First-principles data

LiTiO2 (P4/mmm) | DFT (PBEsol) | elastic Debye temperature: 908.8 K
TcN (P63/mmc) | DFT (PBE) | elastic Debye temperature: 640.5 K
Ga₃P₂As (P3m1) | DFT (PBE) | elastic Debye temperature: 387.5 K
InAlPSb (Pmm2) | MACE-MPA-0 (machine-learned potential) | elastic Debye temperature: 266.6 K
B₂AlSb₃ (I4̄m2) | DFT (PBEsol) | elastic Debye temperature: 368.2 K
NaCl-type GaN | MACE-MPA-0 (machine-learned potential) | elastic Debye temperature: 617.8 K [experimental value: GaN (P63mc): Debye temperature = 653 K (single crystal, from elastic constants, average of measured single-crystal elastic constants)]
Li2Ag (P6/mmm) | DFT (PBE) | elastic Debye temperature: 238.1 K
Al₄P₂AsSb (P4̄2m) | DFT (r2SCAN) | elastic Debye temperature: 425.3 K
LiBPbO4 (I-4) | DFT (PBE) | elastic Debye temperature: 355.4 K
gamma′-Co₃Ti | DFT (PBEsol) | elastic Debye temperature: 499.4 K
Al4PAs3 (Amm2) | PET-MAD-S 1.6 (machine-learned potential) | elastic Debye temperature: 412.9 K
GaIn₂ScO₆ (R3) | DFT (PBEsol) | elastic Debye temperature: 497.0 K